DFT results

compound, symmetry, system, functional, remark, result, experiment
MgCdBeZnS4, I-4, -, PET-OMAD-S (machine-learned potential), -, "elastic modulus C44 34.60 GPa; Hill-averaged Poisson ratio 0.325; speed of sound (longitudinal, polycrystalline) 5.468 km s⁻¹; polycrystalline transverse sound velocity 2.781 km s⁻¹; Debye temperature from elastic wave velocities 343.1 K", -
aluminium diboride (AlB2), P6/mmm, +2% strain applied along the [11-20] axis, v2-sregTM, -, DOS within ~0.2 eV of E_F 0.122 states/eV per atom, -
C5H13Cl3N2Cd, P21, in the C5H13Cl3N2Zn lattice, LAK, -, orientationally averaged effective hole mass (harmonic average) 2.862 mₑ, -
ordered Na0.25Li0.75AuBr2, R-3m, +1.2% (0001) biaxial strain, HSE06, -, mean atomic volume 30 Å^3/atom, -
Rh4CuZnGa2, P4/mmm, -, HSE06, doubtful: it includes the strain energy of another functional's geometry, ΔE_f -0.7 eV/atom, -
Hf2N2O, C2/m, +2% (001) biaxial strain, r2SCAN, -, CBM effective mass 1.09 mₑ, -
Bi5SbS4Te5, P3m1, -1% (0001) biaxial strain, rev-vdW-DF2, -, E(ε) − E(0) 1.472 meV/atom; average of the two in-plane principal stresses (tension taken as positive) -0.771 GPa, -
LaYAl2O6, P4/mmm, -, mBEEF, -, calculated smallest direct gap 4.237 eV, -
ordered Al0.5Ga0.5, R-3m, "(0001) plane strained biaxially by -1.5%, remaining dimensions unchanged", r2SCAN, without LO-TO splitting, ω_max(Γ) 282 1/cm, -
Fe5Co2Pt2Ni, P4mm, -2.4% (100) biaxial strain, SevenNet-l3i5 (machine-learned potential), -, mean atomic volume 12 Å^3/atom, -
rock-salt caesium fluoride, -, -, PBE0, -, calculated band gap 8.1 eV, band gap = 9.9 eV (rocksalt)
V2CSb, P63/mmc, -, HISS, -, DOS within ~0.2 eV of E_F 0.447 states/eV per atom, -
Fe6Co2PdNi, P4mm, -, PBEsol+SOC, -, DOS within ~0.2 eV of E_F 0.842 states/eV per atom; maximum atom-resolved spin moment 2.888 μ_B; largest absolute orbital contribution to an atom's magnetic moment 0.074 μ_B, -
rhodochrosite (MnCO3), R-3c, "+2% uniaxial strain along [0001], other dimensions held", r2SCAN, -, CBM effective mass 1.43 mₑ, -
CaTiO3, Amm2, -, r2SCAN, -, calculated band gap 2.6 eV, "CaTiO3 (Pnma): band gap = 3.2 eV (powder, 295 K, UV-vis absorption)"
LiNa2F4, Fd-3m, -, r2SCAN, -, mean atomic volume 13 Å^3/atom, -
LaGa6Al, P4/mmm, +2% strain applied along the [110] axis, PBEsol, -, "uniaxial stress (+ tensile, − compressive) -0.020 GPa", -
ScCr2AlO6, R3, -, MACE-MPA-0+D3(BJ) (machine-learned potential), -, mean atomic volume 10 Å^3/atom, -
ScMn2Al5, I4/mmm, -, PBEsol, -, DOS within ~0.4 eV of E_F 0.444 states/eV per atom; maximum atom-resolved spin moment 2.201 μ_B, -
MgCo2AsP, Fmm2, Fmm2-type ordering, r2SCAN+rVV10, -, DOS within ~0.4 eV of E_F 0.386 states/eV per atom; degree of spin polarisation around E_F 18.10 %; maximum atom-resolved spin moment 0.671 μ_B, -
InMnGaH6, P312, -, PBEsol+DMFT, -, calculated band gap 0.0 eV, -
SnWO5, C2, +3% strain applied along the [010] axis, G0W0+BSE, -, lowest direct exciton binding energy 0.749 eV; excitation energy of the lowest-lying bright excitonic state 4.003 eV; refractive index at λ = 589 nm from the Bethe–Salpeter equation 2.220, -
Hf4ZrCo5, P4/mmm, -, PBEsol, -, net spin moment 0.3 μB/atom, -
CaLa2O4, Fd-3m, -, r2SCAN, -, mean atomic volume 19 Å^3/atom, -
RuZn7, Fm-3m, +2% strain applied along the [001] axis, r2SCAN, -, mean atomic volume 14 Å^3/atom, -
MgCeRu2P2, P-3m1, -, N12, -, mean atomic volume 16 Å^3/atom, -
Ti3CrB4, R-3m, -, r2SCAN, -, unit-cell edge length a 3.129 Å; c lattice constant 30.61 Å; mass density 4.585 g/cm³; average nearest-neighbor distance 2.192 Å, -
Mn2CoNi, Cmmm, -, PBEsol, -, ΔE_f 0.0 eV/atom, -
ordered SrPt2Ga1.5Al0.5, P-4m2, -1% strain applied along the [001] axis, PET-MAD-S 1.6 (machine-learned potential), -, "E(ε) − E(0) 0.257 meV/atom; uniaxial stress (+ tensile, − compressive) -0.415 GPa", -
Cs2TlI3, Immm, -, mTASK, doubtful, orientationally averaged effective hole mass (harmonic average) 1.813 mₑ, -
Cu2Al3, P-3m1, -, SCAN, -, calculated band gap 0.0 eV, -
Ag8Ge, I4/mmm, -, PET-MAD-S 1.6 (machine-learned potential), -, mean atomic volume 17 Å^3/atom, -